{"compound": "ZnPbSSe", "space_group": "P3m1, #156", "method": "DFT (PBE)", "cell volume per atom [A^3/atom]": 29.2}
{"compound": "CrWO6", "space_group": "Amm2, #38", "method": "vdW-DF-cx", "cell volume per atom [A^3/atom]": 13.4}
{"compound": "HgTe", "space_group": "P63mc, #186", "method": "DFT (PBEsol)", "cell volume per atom [A^3/atom]": 34.6, "measured": "HgTe (F-43m): volume 33.50 Å³/atom (diffraction)"}
{"compound": "wurtzite GaN", "space_group": "P63mc", "system": "+1% biaxial strain in the (0001) plane", "method": "GFN1-xTB (tight binding)", "cell volume per atom [A^3/atom]": 13.2, "measured": "unstrained GaN (P63mc): volume 11.52 Å³/atom (diffraction)"}
{"compound": "ordered Hf0.5Ti0.5O2", "space_group": "Pc, #7", "system": "(001)-plane biaxial strain: -0.8%", "method": "PET-OMat-S (machine-learned potential)", "cell volume per atom [A^3/atom]": 10.9}
{"compound": "MnB2", "space_group": "P6/mmm, #191", "system": "(0001)-plane biaxial strain: -0.8%", "method": "PET-OMat-S (machine-learned potential)", "cell volume per atom [A^3/atom]": 7.5, "measured": "unstrained MnB2 (P6/mmm): volume 7.93 Å³/atom (diffraction)"}
{"compound": "Co2Si", "space_group": "P63/mmc", "system": "at 6 GPa", "method": "GFN1-xTB (tight binding)", "cell volume per atom [A^3/atom]": 10.6, "measured": "Co2Si (Pnma) at ambient pressure: volume 10.89 Å³/atom (diffraction)"}
{"compound": "Ni3Pt3Fe2", "space_group": "P4mm, #99", "system": "(001)-plane biaxial strain: +2%", "method": "DFT (PBEsol)", "cell volume per atom [A^3/atom]": 12.7}
{"compound": "ordered Ba0.5Ca0.5Si2", "space_group": "P2/m, #10", "method": "WC", "cell volume per atom [A^3/atom]": 23.1}
{"compound": "NbMn2NiO8", "space_group": "C2/c, #15", "method": "PBE+U", "cell volume per atom [A^3/atom]": 10.5}
{"compound": "ordered GeS0.25Te0.75", "space_group": "Pm, #6", "method": "rev-vdW-DF2", "cell volume per atom [A^3/atom]": 26.4}
{"compound": "CdMnTi2O6", "space_group": "Pmc21", "method": "PBE+U", "cell volume per atom [A^3/atom]": 11.1}
{"compound": "ScSbSe2Te", "space_group": "R3m", "method": "PBE+D3(BJ)", "cell volume per atom [A^3/atom]": 26.1}
{"compound": "MoNbN2", "space_group": "P-6m2, #187", "method": "SevenNet-0 (machine-learned potential)", "cell volume per atom [A^3/atom]": 10.8}
{"compound": "SrGeTeS6", "space_group": "P312, #149", "method": "PET-OMAD-S (machine-learned potential)", "cell volume per atom [A^3/atom]": 24.4}
{"compound": "Ta2Co", "space_group": "I4/mcm", "method": "EAM (force field)", "cell volume per atom [A^3/atom]": 15.7, "measured": "volume 15.49 Å³/atom (diffraction)"}
{"compound": "In2AlAs2Sb", "space_group": "Imm2", "system": "+1% uniaxial strain along [001]", "method": "CHGNet 0.3.0 (machine-learned potential)", "cell volume per atom [A^3/atom]": 29.5}
{"compound": "TaSbO5", "space_group": "Amm2", "system": "-2.4% uniaxial strain along [010]", "method": "SevenNet-l3i5 (machine-learned potential)", "cell volume per atom [A^3/atom]": 14.0}
{"compound": "ordered Ga1.5Al0.5BN3", "space_group": "Cm, #8", "system": "external pressure of 5 GPa", "method": "MACE-MPA-0 (machine-learned potential)", "cell volume per atom [A^3/atom]": 9.3}
{"compound": "ZnSiN2", "space_group": "P-6m2", "system": "at 1.5 GPa", "method": "rev-vdW-DF2", "cell volume per atom [A^3/atom]": 11.8}
{"compound": "Nb2TiN3", "space_group": "C2/m, #12", "system": "(001)-plane biaxial strain: +1%", "method": "SevenNet-l3i5 (machine-learned potential)", "cell volume per atom [A^3/atom]": 10.6}
{"compound": "AlCuMo3Nb3", "space_group": "Pmm2, #25", "method": "vdW-DF-C09", "cell volume per atom [A^3/atom]": 15.7}
{"compound": "ordered W0.5Mo0.5", "space_group": "Cmmm, #65", "system": "(001)-plane biaxial strain: -1%", "method": "MACE-MPA-0 (machine-learned potential)", "cell volume per atom [A^3/atom]": 15.7}
{"compound": "wurtzite CdO", "method": "DFT (PBE)", "cell volume per atom [A^3/atom]": 16.8, "measured": "CdO (Fm-3m): volume 12.94 Å³/atom (diffraction)"}
{"compound": "ZrN", "space_group": "P63/mmc, #194", "method": "DFT (PBE)", "cell volume per atom [A^3/atom]": 12.1, "measured": "ZrN (Fm-3m): volume 11.99 Å³/atom (diffraction)"}
{"compound": "Hg2CuAuSi2", "space_group": "F222, #22", "method": "DFT (PBEsol)", "cell volume per atom [A^3/atom]": 17.5}
{"compound": "MoTiN", "space_group": "C2, #5", "method": "DFT (PBEsol)", "cell volume per atom [A^3/atom]": 11.8}
{"compound": "Cd3In2GeO8", "space_group": "Cm", "method": "DFT (PBEsol)", "cell volume per atom [A^3/atom]": 13.5}
{"compound": "K2SiF6", "space_group": "Fm-3m", "system": "+0.5% biaxial strain in the (111) plane", "method": "PET-MAD-S 1.6+D3(BJ) (machine-learned potential)", "cell volume per atom [A^3/atom]": 14.2, "measured": "unstrained K2SiF6 (Fm-3m): volume 14.95 Å³/atom (298 K, diffraction)"}
{"compound": "Nb3N2O3", "space_group": "Cmc21, #36", "method": "MACE-MPA-0 (machine-learned potential)", "remark": "doubtful: it relaxed to a cell whose proportions differ from the given one's by over 8%", "cell volume per atom [A^3/atom]": 13.0}
{"compound": "rutile SnO2", "space_group": "P42/mnm, #136", "method": "LAK", "cell volume per atom [A^3/atom]": 12.2, "measured": "volume 11.92 Å³/atom (diffraction)"}
{"compound": "BiGaInAg9", "space_group": "P3m1, #156", "method": "DFT (PBE)", "cell volume per atom [A^3/atom]": 19.3}